DFT results

- Co4Ni8Cu [C2/m], (100) surface, 11.6 Å film: r²SCAN+rVV10 (remark: doubtful: it includes the strain energy of another functional's geometry) γ_surf 3.0 J m-2
- Fe5Ge3 [Im-3m]: rVV10 average volume per atom 12 Å^3/atom
- AlB2As3(100) surface [I-4m2], thickness t = 8.9 Å: PBEsol (remark: doubtful) E_vac − E_F 4.7 eV
- Ta5WCN5 [Pm], neutral nitrogen vacancy (VN) (site 1 of 5), 24-atom host supercell, chemical potentials taken from the elemental phases: r²SCAN+SOC (remark: doubtful: it includes the strain energy of another functional's geometry) E_form 3.3 eV
- TiAlPt10P2 [I4/mmm]: PBEsol+DMFT calculated band-gap energy 0.0 eV
- TiCrAlC [P-6m2], neutral aluminum antisite on the chromium site (AlCr), 32-atom host supercell, chemical potentials taken from the elemental phases: rMS-RPBEl (remark: doubtful: it includes the strain energy of another functional's geometry) E_form -0.2 eV
- Hf4Ru3Ir, (100) film, about 11 Å thick ({110} on the underlying cubic axes): r²SCAN DOS within ~0.2 eV of E_F 0.478 states/eV per atom
- PdNi2Si3 [P4mm], Sn substituting for Si (site 1 of 6), 1 in 24: PBEsol substitution energy 1.3 eV
- In7GaTe4Se4 [Pm], phosphorus dopant on a tellurium site (PTe) (site 1 of 4), 1 in every 8 substituted: rVV10 substitution energy 1.0 eV
- ScAl2B3N6 [Cm], Zn substituting for Al (site 2 of 2), 1 in 6: r²SCAN net spin magnetic moment per cell 1 Bohr magnetons, maximum local spin moment 0.167 Bohr magnetons
- Sr3NiAl3Ge2 [P31m], neutral germanium vacancy (VGe), 27-atom host supercell, chemical potentials taken from the elemental phases: r²SCAN E_form 0.8 eV
- In5Al3As8 [R3m], nitrogen dopant on an arsenic site (NAs) (site 3 of 8), 1 in every 24 substituted: r²SCAN unit-cell parameter a 4.161 Å, unit-cell edge length c 81.93 Å, avg. dopant–NN distance (4 neighbors) 2.119 Å, relative change in volume per atom -2.601 %
- Ta3Pd [Cmmm], (100) surface, 5.2 Å film: PET-OMat-S (machine-learned potential) γ_surf 2.4 J m-2
- Ta3NbV [C2/m]: WC (remark: doubtful: it includes the strain energy of another functional's geometry) ΔE_f 0.0 eV/atom
- TiCo3 [P63/mmc]: r²SCAN (remark: doubtful) magnetization M 0.7 μB per atom
- Ti2CSb [R-3m], boron dopant on a carbon site (BC), 1 in every 7 substituted: HSE06 DOS within ~0.4 eV of E_F 0.616 states/eV per atom
- Ca2Pd4InSn(10-10) surface [P-3m1], thickness t = 3.9 Å: rMS-RPBEl (remark: doubtful) DOS within ~0.2 eV of E_F 0.674 states/eV per atom
- Sr2ZnPAs(110) surface [Cmc2_1], thickness t = 16.3 Å: HSE06 calculated band-gap energy 1.3 eV
- BaHBr2 [P2/m]: HSE06 calculated max. energy gap near E_F 5.859 eV, calculated highest occupied to lowest unoccupied eigenvalue gap 5.859 eV
- Na4TlI5(010) surface [Immm], thickness t = 6.6 Å: PBEsol+D3 calculated band-gap energy 3.6 eV
- Pb5SnS5Te [Cm]: r²SCAN+rVV10 unit-cell parameter a 14.66 Å, length of lattice vector b 4.155 Å, unit-cell edge length c 12.73 Å
- ScBiO3(100) surface [Pnma], thickness t = 11.7 Å: PBEsol γ_surf 0.9 J m-2
- NpIr2Si2 [P4/nmm], neutral Ir-on-Np antisite, 40-atom cell: PBEsol (remark: not the ground state) DOS within ~0.4 eV of E_F 1.457 states/eV per atom, spin polarisation in the vicinity of the Fermi level 66.43 %, net spin magnetic moment per cell 24.18 Bohr magnetons, maximum local spin moment 3.410 Bohr magnetons
- LaRhGa5 [P4/mmm], indium dopant on a gallium site (InGa) (12-fold site), 1 in every 20 substituted: HSE06 DOS within ~0.4 eV of E_F 0.269 states/eV per atom
- TaNbNi(100) surface [Fddd], thickness t = 3.8 Å: HSE06 E_vac − E_F 4.3 eV
- FrCu3S2 [P-3m1], neutral oxygen interstitial (O_{i}), 36-atom host supercell, chemical potentials taken from the elemental phases: r²SCAN E_form -0.1 eV
- CsKC2(010) surface [Pnma], thickness t = 5.9 Å: HISS (remark: doubtful: it includes the strain energy of another functional's geometry) γ_surf 0.2 J m-2
- Sc2S3 [C2/c], Te substituting for S (site 1 of 2), 1 in 30: DD-r²SCANH calculated max. energy gap near E_F 1.732 eV, calculated highest occupied to lowest unoccupied eigenvalue gap 1.732 eV [lab value: undoped Sc2S3 (Fddd): band gap 2.53 eV (powder, diffuse reflection spectroscopy)]
- Hf3Se4(001) surface [C2/m], thickness t = 11.8 Å: PBEsol DOS within ~0.2 eV of E_F 0.358 states/eV per atom
- Hf4PdPtNi2Si4 [Pm]: HSE06 calculated band-gap energy 0.9 eV
- CsRbNp2Cu2S6 [Amm2]: MACE-MPA-0 (machine-learned potential) K_0 29 GPa
- In2AlP3 [C222_1]: r²SCAN unit-cell parameter a 5.765 Å, length of lattice vector b 17.24 Å, unit-cell edge length c 5.755 Å